| Crystal | Symmetry | System | Method | Remark | Result | experimental value |
|---|---|---|---|---|---|---|
| lead hafnium titanium oxide Pb2HfTiO6 | P4mm | - | PBE | - | mh* (harmonic average over directions) 0.520 m_e | - |
| As2Te2Se | R3m | - | PBE+D4 | doubtful: the gap is so narrow that the bands may be inverted | mh* (harmonic average over directions) 0.034 m_e | - |
| Cu2O (copper(I) oxide) | Pn-3m | +1% strain applied along the [110] axis | LDA | - | mh* (harmonic average over directions) 0.327 m_e; E(ε) − E(0) -0.486 meV per atom; uniaxial stress (+ tensile, − compressive) -0.507 GPa | unstrained Cu2O (cuprite, Pn-3m): hole mass = 0.66 m_e (cyclotron resonance) |
| mercury magnesium telluride HgMg4Te5 | I-4 | - | LAK | - | mh* (harmonic average over directions) 0.424 m_e | - |
| MgWO4 (magnesium tungstate) | Cmcm | - | PBEsol | - | mh* (harmonic average over directions) 1.422 m_e; Hill-averaged shear modulus GH 41.16 GPa; VRH-averaged elastic modulus E 101.0 GPa; VRH Poisson's ratio 0.227; aggregate compressional wave velocity VP 4.526 km/s | - |
| zirconium titanium chloride ZrTiCl8 | P2 | - | r2SCAN | doubtful | mh* (harmonic average over directions) 1.888 m_e | - |
| magnesium cadmium zinc telluride Mg3CdZn2Te6 | P3m1 | - | PBEsol | - | mh* (harmonic average over directions) 0.331 m_e; Hill-averaged shear modulus GH 14.30 GPa; VRH-averaged elastic modulus E 38.41 GPa; elastic tensor component C11 60.60 GPa; elastic tensor component C12 32.37 GPa | - |
| InGaS2 | P-6m2 | - | vdW-DF-cx | - | mh* (harmonic average over directions) 0.349 m_e | - |
| CsKAgScCl6 | F-43m | - | r2SCAN | - | mh* (harmonic average over directions) 0.941 m_e | - |
| K3SbS4 (potassium thioantimonate) | I-43m | - | LDA | - | mh* (harmonic average over directions) 1.446 m_e | - |
| Mg4HfSiO8 | C2/m | - | PBE | doubtful | mh* (harmonic average over directions) 3.336 m_e | - |
| cadmium mercury beryllium selenide CdHgBe2Se4 | P3m1 | - | optB88-vdW | - | mh* (harmonic average over directions) 0.246 m_e | - |
| CuPb3O4 | Fmm2 | - | rev-vdW-DF2 | - | mh* (harmonic average over directions) 2.788 m_e; highest spin magnetic moment among all atomic sites 0.406 μB | - |
| Y2Zr2O7 (yttrium zirconate) | Fd-3m | under biaxial strain of -1.6% in the (001) plane | PBEsol | doubtful | mh* (harmonic average over directions) 0.821 m_e | - |
| lithium niobium sulfide LiNbS3 | R3c | - | r2SCAN+D3(BJ)-ATM | - | mh* (harmonic average over directions) 0.808 m_e | - |
| SiO2 | P6222 | +0.5% uniaxial strain along [0001] | r2SCAN | doubtful | mh* (harmonic average over directions) 2.687 m_e | - |